GGA-PBEsol gives VS2 in Pa-3, #205 a magnetic moment of 0.46 μB per atom.
PBE0@PBE predicts that reidite (ZrSiO4) in I41/a, #88 ((100)-plane biaxial strain: +1%) has a calculated Eg of 7.08 eV. Experiment gives unstrained ZrSiO4 (phase not stated) a band gap of 6.5 eV.
GGA-PBEsol gives Sr3HfSnO7 in I4mm, #107 an electron band mass of 0.43 m_0.
GGA-PBE gives fcc In (remark: doubtful) a ⟨vF⟩ of 13.78 10⁵ m/s.
GGA-PBE predicts that MnCoPd3Cu3 in Pmm2, #25 has a cell volume per atom of 13.6 Å3/atom.
HSE06+D3(BJ) predicts that ordered Ge0.5Si0.5O2 in C2221, #20 (+1% biaxial strain in (010), no Poisson relaxation) has a calculated Eg of 6.30 eV.
PET-MAD-S 1.6 (machine-learned potential) predicts that MgO in R-3m, #166 ((0001)-plane biaxial strain: +1.5%) has a cell volume per atom of 9.6 Å3/atom. As measured, unstrained MgO (Fm-3m) has a volume of 9.34 Å³/atom (300 K, diffraction).
MACE-MPA-0 (machine-learned potential) predicts that HfZrVN3 in P-3m1, #164 has a VRH shear modulus G of 113.8 GPa, a VRH Young's modulus of 296.8 GPa, an elastic stiffness coefficient c11 of 400.0 GPa, an elastic stiffness coefficient c12 of 173.8 GPa, an elastic stiffness coefficient c13 of 187.9 GPa and an elastic stiffness coefficient c33 of 375.5 GPa.
GGA-PBEsol predicts that a sheet of In2SeS (-1.2% biaxial strain in its plane) has a nearest-neighbor distance averaged over all atoms of 2.565 Å, a height difference Δz between the highest and lowest atoms of 5.296 Å, a minimum first-shell distance around In of 2.520 Å and a distance from indium to the furthest atom in its first coordination sphere of 2.765 Å.
WC predicts that a 2D form of PbSnNF (biaxially strained in plane by +1.2%) (remark: doubtful: it relaxed to a cell whose proportions differ from the given one's by over 8%) has a work function of 4.83 eV.
r²SCAN gives YW2CoO8 in P2, #3 a maximum spin magnetic moment on a single atom of 2.590 μB.
WC predicts that cotunnite-type CaH2 ((010)-plane biaxial strain: -0.8%) (remark: doubtful) has a direction-averaged hole mass mh (harmonic mean) of 1.882 m_0.